Computed values

Compound  Symmetry  System  Theory  Remark  Cell volume per atom [Å³ per atom]  lab value
cubic Na$_{3}$SbSe$_{4}$  #217  under biaxial strain of +2.4% in the (001) plane  SevenNet-0 (machine-learned potential)  -  28  unstrained Na3SbSe4 (I-43m): volume 26.38 Å³/atom (diffraction)
TeO2  Pmc21  -  PET-OMat-S+D3(BJ) (machine-learned potential)  -  15  TeO2 (P41212): volume 14.66 Å³/atom (diffraction)
ordered Ge$_{0.5}$Si$_{0.5}$O$_{2}$  #4  -  PBEsol  -  15  -
Li$_{4}$Mg  #12  under biaxial strain of +3% in the (001) plane  MEAM (force field)  -  22  -
WTi$_{3}$C$_{4}$  #166  -  PET-OMAD-S (machine-learned potential)  -  10  -
ZrW$_{2}$N$_{3}$  #164  -  optB88-vdW  -  11  -
Zn$_{2}$InAl$_{3}$O$_{8}$  #166  at 8 GPa  r²SCAN  -  10  -
Pb$_{3}$S$_{2}$Se  #71  -  optB88-vdW  -  28  -
WReSe4  P-6m2  -  rev-vdW-DF2  -  20  -
Li$_{2}$MnF$_{5}$  #15  uniaxial [010] strain of -1%  CHGNet 0.3.0 (machine-learned potential)  not the ground state  11  unstrained Li2MnF5 (C2/c): volume 10.62 Å³/atom (diffraction)
beta-cristobalite SiO$_{2}$  #227  uniaxial [001] strain of +3.6%  r²SCAN  -  17  unstrained SiO2 (Fd-3m): volume 15.04 Å³/atom (diffraction)
ScCuS$_{2}$  #156  at 6 GPa  PET-MAD-S 1.6 (machine-learned potential)  -  17  ScCuS2 (P3m1) at ambient pressure: volume 18.40 Å³/atom (diffraction)